Ag3NO3Se [R3c], +1.5% [1-100] uniaxial strain by DFT-HSE06 → theoretical minimum vertical band gap 1.977 eV
sulfur [P42/mnm] by DFT (LDA) → volume 20 Å³/atom [measured: S (Fddd): volume = 25.78 Å³/atom (diffraction)]
Ta2SnS4Se2 [P3m1], (0001) biaxial strain, ε = +1.2% by vdW-DF-cx → theoretical VBM–CBM gap 0.0 eV
V2MoO8 [Cmm2] by PET-MAD-S 1.6 (machine-learned potential) → volume 13 Å³/atom [measured: volume = 13.18 Å³/atom (diffraction)]
CsKNa2Te2 [Pmma] by DFT-HSE06 (remark: doubtful: it includes the strain energy of another functional's geometry) → energy relative to the P4mm ordering -1.759 meV/atom
CaMgPH [R-3m], +2% biaxial strain in the (0001) plane by DFT-r2SCAN → direction-averaged hole mass mh (harmonic mean) 0.447 m0, elastic strain energy 5.795 meV/atom, average in-plane normal stress (+ tensile, − compressive) 2.519 GPa
Ca3In2Ge4 [C2/m] by DFT-HSE06 → density of electronic states g(E) within roughly 0.2 eV on either side of the Fermi level 0.097 states/eV per atom
La2Y4Li5Au [I4/mmm] by vdW-DF2 → density of electronic states g(E) within roughly 0.4 eV on either side of the Fermi level 1.139 states/eV per atom
K2FeSe2 [Ibam] by DFT-PBEsol → enthalpy of formation -0.8 eV/atom
iron indium sulfide [I-4], (110) biaxial strain, ε = -1% by PET-OMat-S (machine-learned potential) → elastic strain energy 1.035 meV/atom, average in-plane normal stress (+ tensile, − compressive) -0.699 GPa
Ni3Au2AgSn2 [Amm2] by PET-OMat-S (machine-learned potential) → volume 16 Å³/atom
post-aragonite CaCO3 [Pmmn] by DFT-HSE06 → theoretical VBM–CBM gap 6.3 eV
MoWPt4 [C2/m], -0.8% biaxial strain in the (100) plane by MGGAC → density of electronic states g(E) within roughly 0.2 eV on either side of the Fermi level 0.541 states/eV per atom
PbSnMgTe3 [C2/c], C2 ordering, 71% unlike pairs by DFT-r2SCAN (remark: doubtful: a label or description may not fit the structure that was computed) → median optical transition energy 2.346 eV, energy relative to the Imm2 ordering -1.048 meV/atom
WMoS3Se, isolated sheet, ΔL/L0 = +2% along the in-plane direction orthogonal to a shortest lattice vector, other dimensions clamped by WC → direction-averaged hole mass mh (harmonic mean) 2.553 m0
8H-silicon carbide, (11-20) biaxial strain, ε = -1.6% by GFN1-xTB (tight binding) → average electron effective mass 0.54 m0 [measured: unstrained SiC (phase not stated): electron mass = 0.6 m_e (mean value)]
RbCd4Bi3 [P4/mmm] by DFT-r2SCAN (remark: doubtful: two programs disagree under PBEsol) → lattice parameter a 4.822 Å, lattice constant c 11.44 Å
NbPdSi [Pnma], -1% [100] uniaxial strain by optB86b-vdW → density of electronic states g(E) within roughly 0.4 eV on either side of the Fermi level 0.578 states/eV per atom
Ag2InAsS4 [I-4] by MS2 → average electron effective mass 0.55 m0
tellurobismuthite (bismuth telluride), +2.4% [0001] uniaxial strain by r2SCAN+D3(BJ) → direction-averaged hole mass mh (harmonic mean) 0.254 m0 [measured: unstrained Bi2Te3 (R-3m): hole mass = 0.21 m_e (300 K)]
chromium nitride [I4/mmm] by TASK → net magnetization 0.0 μB/atom
Ga2NP [Cm] by optB88-vdW (remark: doubtful: it includes the strain energy of another functional's geometry) → enthalpy of formation -0.3 eV/atom
strontium orthogermanate [Fddd], -0.8% [100] uniaxial strain by DFT-PBEsol → average electron effective mass 0.39 m0
In7GaP5As3 [P3m1] by PET-OMat-S+D3(BJ) (machine-learned potential) (remark: without LO-TO splitting) → highest optical phonon frequency at Γ 346 cm-1
Ca2Ti2As2OCl2 [I4/mmm], -1.5% biaxial strain in the (001) plane by DFT-PBEsol → density of electronic states g(E) within roughly 0.2 eV on either side of the Fermi level 0.449 states/eV per atom, largest on-site spin moment 0.000 μ_B, elastic strain energy 5.947 meV/atom, average in-plane normal stress (+ tensile, − compressive) -3.475 GPa
Ni2In-type strontium fluoride by HSE06+BSE → median optical transition energy 11.85 eV
LuGaSn2 [P4/nmm] by r2SCAN-L (remark: doubtful: it includes the strain energy of another functional's geometry) → enthalpy of formation -0.3 eV/atom
TiFe2Al [Fm-3m] by r2SCAN+SOC → net magnetization 0.2 μB/atom [measured: TiFe2Al (phase not stated): saturation moment per atom = 0.0275 μB (4.2 K)]
Pd6AlSn [Amm2] by PET-OMat-S (machine-learned potential) → volume 16 Å³/atom
PbHg2ZnTe4 [P-4m2] by DFT-HSE06 → theoretical minimum vertical band gap 1.163 eV
Mn3Pt4In [I4/mmm] by DFT-r2SCAN (remark: not the ground state) → theoretical VBM–CBM gap 0.0 eV
LuCuP2 [P4/nmm] by DFT-HSE06 → volume 16 Å³/atom